DFT results

Within GGA-PBEsol, intermetallic VAu in P4/nmm (constrained to the TiAu lattice) is found to have a mean nearest-neighbour (NN) spacing of 2.730 Å and a mean distance between the vanadium site and the 14 closest atoms of 2.934 Å.
strontium copper silicide (Sr2CuSi) in Amm2 was studied in GGA-PBEsol, where its minimum optical phonon frequency ω_min at the Γ point (imaginary modes negative) equals 73.46 1/cm, its electron-phonon coupling parameter equals 0.326 and its average distance an electron travels between collisions at 300 K equals 5.877 nm.
francium cesium potassium bromide (Fr2CsK3Br6) in C2/m was studied in GGA-PBEsol (remark: without LO-TO splitting), where its highest optical phonon frequency at Γ equals 114 1/cm.
Within LDA, YNaOS in R-3m (remark: doubtful: it includes the strain energy of another functional's geometry) is found to have a formation energy per atom of -2.55 eV per atom.
tetragonal SiS2 in I-42d was studied in HLE17, where its theoretical Eg equals 3.96 eV.
Within r²SCAN, cotunnite-type CaF2 is found to have a K0 of 88 GPa. As measured, it has a bulk modulus of 74 GPa (powder, diamond-anvil X-ray diffraction).
Within GGA-PBEsol, BiSb3O8 in C2 is found to have a theoretical min. direct gap of 2.612 eV.
Within GGA-PBEsol, Li2S4SiZn in Pmn2_1 is found to have a Hill shear modulus of 19.44 GPa, a Hill-averaged Young's modulus of 51.32 GPa, a VRH Poisson's ratio of 0.320, a vL (polycrystal) of 5.337 km/s and a polycrystalline shear wave velocity of 2.747 km/s.